Simulation summary

According to PBEsol, YScAl2As4 (space group R-3m) has a density of 5.071 g/cm^3, an average nearest-neighbor distance of 2.670 angstrom, a unit-cell edge length a of 3.823 angstrom, a c of 75.69 angstrom and a mean As-site bond distance (CN = 6) of 2.715 angstrom.
According to PET-OMat-S (machine-learned potential), NaBS2 (space group R3m) has a formation enthalpy of -0.31 eV atom⁻¹.
According to rev-vdW-DF2, hexagonal close-packed Al has a cell volume per atom of 16.8 Å3/atom. In experiments on Al (Fm-3m), the volume is 16.41 Å³/atom (diffraction).
At the LDA level, Li2AuGa (space group F-43m) shows a cell volume per atom of 14.1 Å3/atom. Experiment gives it a volume of 14.81 Å³/atom (diffraction).
According to PBE, InSc₂Y₃N₆ (space group P2/m) (-1.5% uniaxial strain along [100]) has a calculated E_g (direct) of 0.503 eV.
According to optB86b-vdW, β-GaTe has a DOS within ~0.2 eV of E_F of 0.019 states/eV per atom.
At the PBEsol level, In3GaAsSb3 (space group Cm) (-1.5% uniaxial strain along [100]) shows a calculated bandgap of 0.00 eV.
At the LAK level, AgAuCl2 (space group R-3m) (remark: doubtful: it includes the strain energy of another functional's geometry) shows a formation enthalpy of -0.42 eV atom⁻¹.
According to PBE, YInN2 (space group C2/m) (remark: doubtful) has a harmonic average of the effective mass of holes over crystal directions of 0.515 m0.
According to r2SCAN, Mg4IBr7 (space group Cm) has a calculated E_g (direct) of 3.667 eV.
At the PET-OMat-S (machine-learned potential) level, GaCuS₂ (space group P3m1) (-2% biaxial strain in the (0001) plane) shows an E_strained − E_unstrained of 7.002 meV per atom and an average in-plane normal stress (+ tensile, − compressive) of -2.958 GPa.
According to PBE, Pb6W2O10Br3Cl (space group Amm2) (+1% uniaxial strain along [001]) has a maximum distance from W to its first-shell neighbors of 1.939 angstrom and a mean transverse strain ε_trans of -0.236 %.
According to PBE, Li2AgAlN2 (space group Pmn21) (at 6 GPa) has a cell volume per atom of 10.2 Å3/atom.
At the PET-OMAD-S (machine-learned potential) level, L12 SnPt₃ shows a cell volume per atom of 16.0 Å3/atom. Experiment gives it a volume of 16.00 Å³/atom (diffraction).
At the SevenNet-0 (machine-learned potential) level, Al₂GaScN₄ (space group P3m1) shows a formation enthalpy of -1.23 eV atom⁻¹.
According to MACE-MPA-0 (machine-learned potential), full-Heusler Ru₂MnSi (remark: not the ground state) has a cell volume per atom of 13.0 Å3/atom.